Calculated properties

- Sb6 Ti6 Zr1 in P6/mmm: DFT-PBEsol lowest q = 0 optical phonon frequency ν_opt (minus sign if imaginary) 81.37 1/cm
- Ir1 Ru2 Si3 in P4/mmm, (101) facet, 11.2 Å thick film: HSEsol DOS near EF (about ±0.2 eV) 0.156 states/eV per atom
- LaVO4 in P21/c, P substituting for O (site 2 of 4), 1 in 16: DFT-r2SCAN total spin moment ms of the cell 1 μB, highest spin magnetic moment among all atomic sites 0.398 μB
- H6 Hf1 K2 in P-62m, (10-10) facet, 16.3 Å thick film: DFT-HSE06 film thickness t from the outermost nuclear positions 14.36 Å, shortest nearest-neighbor distance 1.939 Å
- Mn1 Sb1 Ti1 in P6_3/mmc, (11-20) facet, 6.7 Å thick film: DFT (LDA) (remark: doubtful) work function Φ 4.26 eV
- As1 Mg1 Se3 in R-3: PBEsol+D3 atomic volume 23.9 Å^3/atom
- Mg1 S4 Zn3 in P-43m, point defect Cd_Zn, 1 out of 12: DFT-HSE06 calculated largest energy gap near the Fermi level 3.410 eV, calculated E_gap (HOMO-LUMO) 3.410 eV [experimental value: Zn0.75Mg0.25S (alloy, P63mc): band gap = 3.95 eV (film, 300 K, optical transmission)]
- Ba2Ir2SnSi in P4mm, Bi substituting for Sn, 1 in 4: DFT (LDA) (remark: doubtful: it includes the strain energy of another functional's geometry) substitution energy E_sub 1.10 eV